DFT results

In3GaAlN5 (Cm)
functional: MACE-MPA-0 (machine-learned potential)
B0: 161 GPa

Ti3V3Al2C4 (P3m1)
functional: MACE-MPA-0 (machine-learned potential)
lowest ω_opt(Γ) (< 0 if imaginary): 77.12 1/cm

Pd3Bi2Se2 (C2/m), +3% biaxial strain in the (010) plane, other dimensions held
functional: MACE-MPA-0 (machine-learned potential)
E_strained − E_unstrained: 13.69 meV/atom
mean in-plane stress (negative in compression): 2.890 GPa

SrHfO2 (R3m)
functional: GGA-PBEsol
enthalpy of formation: -2.52 eV/atom

orthorhombic Sr2HfTiO6 (No. 38)
functional: SevenNet-l3i5 (machine-learned potential)
remark: without LO-TO splitting
ω_max(Γ): 740 1/cm

trigonal magnesium germanium nitride (No. 156), biaxially strained by +2% in the (0001) plane
functional: GGA-PBEsol
remark: doubtful: the gap is so narrow that the bands may be crossed or inverted
calculated direct gap Eg,dir: 0.016 eV
measured: MgGeN2 (Pna21): band gap 4.28 eV (film, optical transmittance)

C1b MnPtSb
functional: r2SCAN meta-GGA
average volume per atom: 20.0 A^3/atom
measured: volume 19.81 Å³/atom (diffraction)

hexagonal WMoSb2I2 (No. 187)
functional: DFT-LDA
near-Fermi-level density of states (DOS, window half-width ≈ 0.2 eV): 0.920 states/eV per atom